We ran DFT (PBEsol) on VIr8Ni2 (space group C2/m, no. 12) and found that its electronic density of states near the Fermi level (within about 0.4 eV) is 0.985 states/eV per atom, its Hill-averaged shear modulus GH is 185.2 GPa, its aggregate Young's modulus Y (VRH) is 470.4 GPa, its VRH Poisson's ratio is 0.270, its longitudinal wave velocity of the polycrystalline aggregate is 5.514 km s⁻¹ and its aggregate shear-wave velocity VS is 3.096 km s⁻¹. We ran r2SCAN meta-GGA on a neutral Ni antisite on the Fe site (next to 3 Co, 4 Fe, 3 Ni and 2 Pd) in Fe6Co2PdNi3 (space group P2/m, no. 10) (24 atoms per supercell) and found that its electronic density of states near the Fermi level (within about 0.4 eV) is 0.715 states/eV per atom, its near-EF spin polarization is -62.26 %, its net spin magnetization integrated over the cell is 43.04 μ_B and its maximum site-projected spin moment is 2.952 μ_B. We ran rev-vdW-DF2 on the (10-10) facet of La3RhAl3Sn2 (space group P-62m, no. 189) (slab thickness = 6.4 Å) and found that its work function is 3.4 eV. When Li2MgSnSe4 (space group Pc, no. 7) is calculated with SevenNet-0 (machine-learned potential), the ΔEf is -1.0 eV atom⁻¹. We ran rev-vdW-DF2 on an isolated sheet of α-SnSe (space group Pnma, no. 62) (2 monolayers) and found that its ionization potential (IP) is 4.5 eV. When SnSe (orthorhombic (GeS-type, Pnma)) is measured, the ionisation energy is 4.92 eV ((100) face, XPS secondary cut-off). We ran HSE06 hybrid DFT on orthorhombic SiS2 and found that its calculated maximum gap around the Fermi energy is 3.881 eV and its calculated energy separation between the highest filled and lowest empty states is 3.881 eV. We ran HSE06 hybrid DFT on the (001) facet of DyAlO3 perovskite (slab thickness = 10.3 Å) and found that its calculated energy gap is 5.0 eV. We ran DFT (PBEsol) on Cu4ZnCdGe2Se8 (space group Amm2) and found that its mean atomic volume is 22 Å³/atom. We ran DFT (PBEsol) on substitutional Pb on the Mg site in post-perovskite MgGeO3 (space group Cmcm, no. 63) (substituted fraction x = 1/6) and found that its ΔE_sub is 5.2 eV. We ran HSE06 hybrid DFT on a (101) film of RbIF (about 8 Å thick (on the ordered crystal's own axes), with Na for the outermost Rb) and found that its calculated energy gap is 2.5 eV. When the (010) facet of RuBiSb (space group P21/c, no. 14) (slab thickness = 13.6 Å) is calculated with AM05 (remark: doubtful), the work function is 4.3 eV. We ran HSE06 hybrid DFT on the (0001) facet of Ag3Te (space group P63/mmc, no. 194) (slab thickness = 9.5 Å) (remark: doubtful: it includes the strain energy of another functional's geometry) and found that its surface energy γ is 0.5 J/m^2. When Al2In3GaN2As4 (space group Cm) is calculated with DFT (PBEsol), the ΔEf is -0.1 eV atom⁻¹. We ran r2SCAN meta-GGA on substitutional Ga on the Zn site (4-fold site) in CrZnSF5 (space group P1, no. 1) (substituted fraction x = 1/4) (remark: doubtful: the run may have ended in a false, metastable or unconverged electronic or spin state) and found that its net spin magnetization integrated over the cell is 13 μ_B. When the (11-20) facet of Co2Pd3Ni (space group P3m1, no. 156) (slab thickness = 7.9 Å) is calculated with DFT (PBEsol), the work function is 4.8 eV. We ran optB88-vdW on a neutral vacant Hf site in Hf6NO (space group R-3, no. 148) (32 atoms per supercell) and found that its electronic density of states near the Fermi level (within about 0.4 eV) is 0.648 states/eV per atom. When a neutral Cu antisite on the Al site (14-fold site) in Rh4CuAl3 (space group Pmmm, no. 47) (32-atom cell, μi = μi(pure element)) is calculated with DFT (PBEsol), the energy of formation is 2.4 eV. When the (001) surface of MgAgF4 (space group P21/c) (10.8 Å film) is calculated with HSE12 (remark: doubtful: it includes the strain energy of another functional's geometry), the surface energy γ is 0.5 J/m^2. We ran r2SCAN meta-GGA on La3YAg4O4 (space group I4mm) and found that its calculated energy gap is 0.0 eV. We ran DFT (PBEsol) on Cd6Zn6S9TeSe2 (space group P31m, no. 157) and found that its average electron effective mass is 0.12 m0. We ran r2SCAN meta-GGA on the neutral Y self-interstitial in Y3Zn11 (space group C2/m, no. 12) (28 atoms per supercell) and found that its maximum atomic displacement in the host lattice is 0.697 Å. When the (100) surface of FeCo5Ni2 (space group I4/mmm) (8.7 Å film) is calculated with r2SCAN meta-GGA, the surface energy γ is 2.4 J/m^2. When the (100) facet of HfZrCoAs (space group P21/m, no. 11) (slab thickness = 9.9 Å) is calculated with HSE06 hybrid DFT, the electronic density of states near the Fermi level (within about 0.2 eV) is 0.503 states/eV per atom. When substitutional Ga on the Ge site (4-fold site) in Sr2MgRh4Ge3 (space group C222, no. 21) (substituted fraction x = 1/9) is calculated with DFT (PBEsol), the ΔE_sub is 0.1 eV. When the (110) surface of MgPtAgGa (space group F-43m) (6.7 Å film) is calculated with MS-PBEl (remark: doubtful), the electronic density of states near the Fermi level (within about 0.2 eV) is 0.340 states/eV per atom. We ran PBEsol+DMFT on the neutral Ru self-interstitial in RuTlTeO6 (space group P312, no. 149) (27 atoms per supercell) and found that its maximum long-time d-shell magnetic moment in the paramagnetic phase is 0.614 μ_B and its largest instantaneous d-shell magnetic moment is 1.474 μ_B. When a neutral vacant Y site (14-fold site) in Y3Cu2Al (space group P4/mmm, no. 123) (24 atoms per supercell) is calculated with r2SCAN meta-GGA, the electronic density of states near the Fermi level (within about 0.4 eV) is 0.620 states/eV per atom. When Hf7Ta (space group Im-3m, no. 229) is calculated with DFT (PBEsol), the mean atomic volume is 21 Å³/atom. When the (001) surface of HfTiGe (space group I4/mmm) (7.4 Å film) is calculated with DFT (PBEsol), the surface energy γ is 2.0 J/m^2. We ran r2SCAN+SOC on L12 AuCu3 (space group Pm-3m) and found that its electronic density of states near the Fermi level (within about 0.4 eV) is 0.284 states/eV per atom. When TaIrRhCo (space group P-1, no. 2) is calculated with DFT (PBEsol), the calculated energy gap is 0.0 eV. When a neutral Ag antisite on the Zn site (next to 4 Ag and 8 Zn) in Ag4Zn3 (space group I4/mmm, no. 139) (35-atom cell, Zn-rich growth conditions) is calculated with PET-MAD-S 1.6 (machine-learned potential) (remark: doubtful: it relaxed to a cell whose proportions differ from the given one's by over 8%), the energy of formation is 0.0 eV.